MgZn4O5 (space group I-4m2), -1.5% uniaxial strain along [001] by DFT-PBEsol → calculated lowest direct bandgap 1.043 eV [lab value: Zn0.8Mg0.2O (alloy, Fm-3m): smallest direct gap 4.73 eV (film, abstract says band gap)]
Ca2HfSnO6 (space group P4/mmm) by SevenNet-0+D3(BJ) (machine-learned potential) → lowest optical phonon frequency at Γ (imaginary shown as negative) -126.6 cm-1
BaCaHfTiO6 (space group F-43m) by MACE-MPA-0+D3(BJ) (machine-learned potential) → lowest optical phonon frequency at Γ (imaginary shown as negative) -163.2 cm-1
C7Sn (space group P3m1) by GFN1-xTB (tight binding) → cell volume per atom 7 Å³ per atom